Ti3SnN in Pm-3m was studied in r2SCAN, where its theoretical band-gap energy equals 0.00 eV.
NaZn<sub>4</sub>Sb<sub>3</sub> in P6<sub>3</sub>/mmc was studied in PBEsol, where its formation energy per atom equals -0.08 eV/atom.
Sr<sub>2</sub>ZnGe<sub>2</sub>OS<sub>6</sub> in P-42<sub>1</sub>m was studied in r2SCAN+rVV10, where its bulk modulus B equals 52 GPa.
Within HSE06, zirconium germanate (ZrGeO<sub>4</sub>) in I4<sub>1</sub>/a (temperature: 300) is found to have a BTE-predicted c-direction phonon thermal conductivity κ<sub>ph</sub> at room temperature in HSE06 of 9.23 W m-1 K-1.
Ta<sub>4</sub>W<sub>3</sub> in I4/mmm was studied in r2SCAN, where its rigidity modulus equals 76 GPa and its modulus of elasticity in tension equals 206 GPa.
PaOI<sub>2</sub> in R3m was studied in r2SCAN+rVV10 (remark: without scattering by spins), where its a-axis lattice thermal conductivity at room temperature (r2SCAN, phonon BTE) equals 9.51 W m-1 K-1, its κ<sub>ph</sub>(300 K) parallel to b from the Peierls–Boltzmann equation at the r²SCAN level equals 9.51 W m-1 K-1, its c-axis lattice thermal conductivity at room temperature from the Boltzmann transport equation with r2SCAN equals 1.07 W m-1 K-1, its r2SCAN-BTE orientationally averaged lattice thermal conductivity at room temperature in the isotopically pure limit equals 6.70 W m-1 K-1 and its max. principal κ<sub>L</sub> (300 K, BTE, r2SCAN) equals 9.51 W m-1 K-1.
hexagonal zinc metatitanate (carriers: electrons) was studied in HSE06 with spin-orbit coupling where it matters, over all directions, where its m<sub>e</sub>* equals 3.19 m_0.
La<sub>3</sub>In<sub>5</sub>O<sub>12</sub> in Ia-3d was studied in r2SCAN, where its ρ<sub>calc</sub> equals 6.58 g/cm^3, its energy above the lowest-energy combination of other phases equals 46 meV/atom and its cohesive energy of the solid equals 5.41 eV/atom.
Ba<sub>2</sub>PCl in R-3m was studied in r2SCAN, where its formation energy per atom equals -1.97 eV/atom.
the Cs<sub>4</sub>O (112) surface in I4<sub>1</sub>/amd was studied in r2SCAN+rVV10, where its work function Φ equals 1.85 eV.
When HfO2 (P21/c) is measured, the shear modulus is 109.2 GPa (powder, sonic resonance at room temperature). When HfO2 (monoclinic, P21/c) is measured, the Young's modulus is 240 GPa (298 K). c-hafnium oxide was studied in r2SCAN+rVV10, where its rigidity modulus equals 125 GPa and its modulus of elasticity in tension equals 325 GPa.
Ga<sub>4</sub>GeBi<sub>2</sub>Se in I-42m was studied in HSE06 with spin-orbit coupling, where its HSE06+SOC band gap equals 0.00 eV.
Within r2SCAN+U, with independent particles, AlV<sub>3</sub>O<sub>6</sub> in C2 (gap: own, wavelength: 193, period: 100, width: 30, height: 150) is found to have an index of refraction of the film at 193 nm of 2.57 and a 193 nm k value of the film of 0.70.
Within r2SCAN+rVV10, In<sub>3</sub>AsTe<sub>6</sub> in P-1 is found to have a rigidity modulus of 9 GPa and a modulus of elasticity in tension of 25 GPa.
Within Boltzmann equation in the hybrid HSE06, Zn<sub>3</sub>In<sub>2</sub>Te<sub>6</sub> in C2 (temperature: 300) is found to have a directionally averaged HSE06 κ<sub>L</sub> at room temperature of 3.8 W m-1 K-1, a smallest principal value of the HSE06 BTE lattice thermal conductivity tensor at room temperature of 3.71 W m-1 K-1, a HSE06 Boltzmann-transport lattice thermal conductivity anisotropy (highest/lowest direction) at room temperature of 1.07, an average phonon linewidth as a percentage of frequency at room temperature from a BTE calculation at the HSE06 level of 1.19 % and a relative coherence contribution to the lattice thermal conductivity at room temperature (BTE, HSE06) of 1.69 %.
BaLaCuS<sub>3</sub> in Pnma was studied in r2SCAN, where its formation energy per atom equals -2.00 eV/atom.
Within r2SCAN, ordered TbSe<sub>0.5</sub>S<sub>0.5</sub> in R3m is found to have a volume of 22.8 Å^3/atom.
Within r2SCAN+U, SrCaNi(PO<sub>4</sub>)<sub>2</sub> in P-1 is found to have a formation energy per atom of -2.81 eV/atom.
Within an optimally tuned hybrid (PBE-based), chalcopyrite ZnSiAs2 in I-42d is found to have a tuned SR EXX fraction of 26.4 % and a Wannier spread Ω of the orbital used for tuning of 3.17 Å².
Within r2SCAN, the Zr<sub>6</sub>MnZn<sub>5</sub> (012) surface in Immm (spin-paired calculation) is found to have a surface energy per unit area of 1.83 J m⁻².
bismuth titanium niobate (Bi<sub>3</sub>TiNbO<sub>9</sub>) in P2<sub>1</sub> was studied in r2SCAN, where its r2SCAN electronic dielectric constant equals 6.17.
When Ge3N4 (γ, spinel, Fd-3m) is measured, the shear modulus is 141 GPa (nanoindentation). β-Ge3N4 in P63/m was studied in r2SCAN, where its rigidity modulus equals 88 GPa and its modulus of elasticity in tension equals 230 GPa.
The (130) surface of Ba3Al3Si2 in Cmcm was studied in r2SCAN, where its work function Φ equals 2.76 eV.
Sc6FeTe2 in P-62m (no spin) was studied in r2SCAN, where its formation energy per atom equals -0.61 eV/atom.
Experimentally, Ag2S (P21/c) has a volume of 18.93 Å³/atom (diffraction). Within r2SCAN, silver sulfide (Ag<sub>2</sub>S) in P2<sub>1</sub>2<sub>1</sub>2<sub>1</sub> is found to have a volume of 18.3 Å^3/atom.
Within DD-r2SCANH with spin-orbit coupling, cubic sodium selenoantimonate is found to have a smallest vertical gap relative to the band gap E<sub>g</sub>, both from DD-r2SCANH of 0.00 eV.
Within r2SCAN+rVV10, ordered InTe<sub>0.75</sub>S<sub>0.25</sub> in P6<sub>3</sub>mc is found to have a net magnetization of 0.00 μB/atom.
Within r2SCAN+U, BaCu<sub>4</sub>TiO(PO<sub>4</sub>)<sub>4</sub> in P42<sub>1</sub>2 is found to have a net magnetization of 0.00 μB/atom.
BaDy<sub>2</sub>CoO<sub>5</sub> in Immm was studied in PBEsol+DMFT at 600 K with no U on the anions, paramagnetic, at long wavelengths, where its zero-frequency electronic refractive index n(0) within DMFT equals 2.181.
Within r2SCAN+rVV10, AgMg<sub>2</sub>GaTe<sub>4</sub> in I-42m is found to have an a-axis lattice thermal conductivity at room temperature (r2SCAN, phonon BTE) of 2.57 W m-1 K-1, a κ<sub>ph</sub>(300 K) parallel to b from the Peierls–Boltzmann equation at the r²SCAN level of 2.57 W m-1 K-1, a c-axis lattice thermal conductivity at room temperature from the Boltzmann transport equation with r2SCAN of 2.47 W m-1 K-1, a phonon mean free path at which the normalized cumulative κ<sub>L</sub> reaches 0.5 (BTE with r2SCAN, T = 300 K) of 74.1 nm, a r2SCAN-BTE orientationally averaged lattice thermal conductivity at room temperature in the isotopically pure limit of 2.57 W m-1 K-1 and a r2SCAN BTE 4ph share of heat-carrying phonon scattering at room temperature of 24.4 %.
Within r2SCAN+U, AuTaO<sub>4</sub> in P-1 is found to have a formation energy per atom of -1.86 eV/atom.
Within r2SCAN+rVV10, Pb9(ClO4)2F16 in R-3 is found to have a bulk modulus B of 47 GPa.